PBr5 [#57], neutral V(Br) defect (site 1 of 4), 48-atom simulation cell / optB86b-vdW / theoretical widest gap near the Fermi level 1.408 eV / theoretical gap between filled and empty levels 0.304 eV
Zr2TiGeO8 [#21] / HSE06 / theoretical widest gap near the Fermi level 4.498 eV / theoretical gap between filled and empty levels 4.498 eV
wurtz-stannite Cu2ZnSiS4 / HSE06 / theoretical widest gap near the Fermi level 2.646 eV / theoretical gap between filled and empty levels 2.646 eV [experiment: band gap = 2.97 eV (wurtz-stannite, 300 K, indirect)]
trigonal LiNbO3, Sc(Li) defect, substitution level 1/8 / HSE06 / theoretical widest gap near the Fermi level 4.412 eV / theoretical gap between filled and empty levels 0.000 eV [experiment: undoped LiNbO3 (R3c): optical gap = 3.78 eV (single crystal, indirect, non-reduced crystal, optical absorption)]
Mg2HgZn2Se5 [#8] / HSE06 / theoretical widest gap near the Fermi level 1.494 eV / theoretical gap between filled and empty levels 1.494 eV
In4SnO8 [#12] / optB86b-vdW / theoretical widest gap near the Fermi level 1.117 eV / theoretical gap between filled and empty levels 1.117 eV
chalcopyrite AgGaS2 [I-42d] / HSE06 / theoretical widest gap near the Fermi level 2.249 eV / theoretical gap between filled and empty levels 2.249 eV [experiment: band gap = 2.7 eV (chalcopyrite, 298 K)]
MgPb2S2Se [P-3m1] / r2SCAN / theoretical widest gap near the Fermi level 0.624 eV / theoretical gap between filled and empty levels 0.624 eV
rhombohedral BiFeO3 [R3c] / HISS / theoretical widest gap near the Fermi level 4.325 eV / theoretical gap between filled and empty levels 4.325 eV / largest spin moment on one atom 4.137 μB [experiment: ordered moment = 3.8 μB (for Fe, approximate)]
Mn2RuC6N6 [#162], neutral N(C) defect, 30-atom simulation cell / HSE06 / theoretical widest gap near the Fermi level 2.202 eV / theoretical gap between filled and empty levels 2.043 eV / net spin moment of the cell 1 μB / largest spin moment on one atom 4.480 μB
Ba2BiNbO6 [#148] / PBEsol / theoretical widest gap near the Fermi level 2.054 eV / theoretical gap between filled and empty levels 2.054 eV [experiment: Ba2BiNbO6 (double perovskite, R-3): band gap = 2.8 eV (film, 300 K, UV-vis-NIR absorption)]
LiNbO2 [#194], Co(Li) defect, substitution level 1/8 / HSEsol / theoretical widest gap near the Fermi level 1.889 eV / theoretical gap between filled and empty levels 1.889 eV / net spin moment of the cell 2 μB / largest spin moment on one atom 1.926 μB
In2Ga2BAs5 [#8], neutral In(i) defect, 50-atom simulation cell / DD-PBE0 (remark: doubtful: a hybrid seldom loses a moment, so this one has probably kept a false state from its start) / theoretical widest gap near the Fermi level 0.374 eV / theoretical gap between filled and empty levels 0.000 eV / net spin moment of the cell 0.000 μB / largest spin moment on one atom 0.000 μB
rhombohedral Al4C3, As(C) defect (5-fold site), substitution level 1/27 / HSE06 / theoretical widest gap near the Fermi level 1.916 eV / theoretical gap between filled and empty levels 0.000 eV [experiment: undoped Al4C3 (R-3m): band gap = 2.3 eV (single crystal, optical absorption)]
ordered GaP0.75As0.25 [#6], Si(P) defect (site 5 of 6), substitution level 1/12 / PBEsol / theoretical widest gap near the Fermi level 1.078 eV / theoretical gap between filled and empty levels 0.000 eV [experiment: GaP0.75As0.25 (alloy, F-43m): band gap = 2.12 eV (300 K, indirect, single-crystal epitaxial film, optical measurement)]
GaAl3N3P [#8], neutral V(Ga) defect (next to 4 N), 32-atom simulation cell / LDA (remark: doubtful: the moment doesn't fit the electron count, so bands are partly filled on this k-mesh) / theoretical widest gap near the Fermi level 0.676 eV / theoretical gap between filled and empty levels 0.000 eV